Simulation summary

Within DFT-PBE, IrLaSr$_2$O$_6$ (R-3) is found to have a density of 6.587 g/cm³, an average nearest-neighbor distance of 2.144 Å, a cell length a of 6.085 Å, a length of lattice vector c of 14.21 Å and a Sr-site bond length averaged over the 12 nearest neighbours of 3.008 Å. Nowotny–Juza ZnLiN (under biaxial strain of -0.8% in the (110) plane) was studied in GW (G₀W₀@PBE), where its calculated E$_g$ equals 1.49 eV. When unstrained ZnLiN (F-43m) is measured, the band gap is 1.91 eV (at an unstated temperature). CaSrMn2O6 (P4/mmm) was studied in DFT-PBE (remark: not the ground state), where its net spin moment equals 0.60 μ_B/atom. wurtzite BeO (P63mc) (+3.6% biaxial strain in the (0001) plane, other dimensions held) was studied in DFT-PBE, where its strain energy E$_s$ equals 27.50 meV/atom and its mean in-plane stress (negative in compression) equals 16.49 GPa. alpha-PbO (under biaxial strain of +1.5% in the (001) plane) was studied in rev-vdW-DF2, where its cell length a equals 4.093 Å, its length of lattice vector c equals 4.917 Å, its density equals 8.999 g/cm³, its average nearest-neighbor distance equals 2.355 Å, its shortest Pb–neighbor distance in the first coordination shell equals 2.355 Å and its distance from lead to the furthest atom in its first coordination sphere equals 2.355 Å. Experiment gives unstrained PbO (tetragonal, P4/nmm) a = 3.976, c = 5.025 Å. Experiment gives unstrained PbO (α, P4/nmm) a density of 9.13 g/cm³. ordered ScGa$_{0.5}$Al$_{0.5}$O$_3$ (R3) was studied in DFT-PBE, where its hole effective mass (harmonic mean over directions) equals 1.657 m₀. GeHf$_3$O$_8$ (Cmmm) was studied in DFT-PBE, where its hole effective mass (harmonic mean over directions) equals 2.060 m₀. MnCdTe$_2$ (P4/mmm) was studied in hybrid DFT (HSE06) (remark: not the ground state), where its net spin moment equals 1.22 μ_B/atom.